Simulation summary

TiNiAl2 (space group I4/mmm), +1.5% uniaxial strain along [001]; BLYP; calculated bandgap energy 0.0 eV
SnGeSTe (space group R3m); MS2; calculated bandgap energy 0.2 eV
Co3Mn (space group Pm-3m); TPSS; calculated bandgap energy 0.0 eV
Li4Cl3Br (space group C2/m), +2.4% biaxial strain in the (010) plane; PBE0@PBE; calculated bandgap energy 7.2 eV
KMnS2 (space group C2/c), +1.6% uniaxial strain along [100]; HSEsol; calculated bandgap energy 0.6 eV
Na4Br3Cl (space group Pm-3m), at 2 GPa; rev-vdW-DF2; calculated bandgap energy 4.6 eV
PbBaZr2O6 (space group P4/mmm), -2% uniaxial strain along [100]; GLLB-SC; calculated bandgap energy 6.0 eV
W2S3Se (space group P-3m1); GFN1-xTB (tight binding); calculated bandgap energy 0.9 eV
Sr3Ti2SnO9 (space group P4/mmm), -2.4% uniaxial strain along [001]; PBE0; calculated bandgap energy 4.1 eV
BaMgF2Cl2 (space group Cm); PBE0@PBE; calculated bandgap energy 7.3 eV
TiSi2O6 (space group C222); HSE06; calculated bandgap energy 6.1 eV
MnFe2Ni3 (space group Pmmm), -1.2% biaxial strain in the (100) plane; PBEsol; calculated bandgap energy 0.0 eV
Ge5Si3 (space group P3m1), at 4 GPa; HSE06; calculated bandgap energy 0.8 eV
Na2MgGeO4 (space group Pmm2), on the lattice of Na2CdGeO4; r²SCAN0; calculated bandgap energy 2.5 eV
MgGeN2 (space group P3m1), at 2 GPa; PBE; calculated bandgap energy 0.3 eV [experiment: MgGeN2 (Pna21): band gap 4.28 eV (film, optical transmittance)]
phenacite-type Ge3N4, +1% biaxial strain in the (0001) plane; PBE; calculated bandgap energy 1.9 eV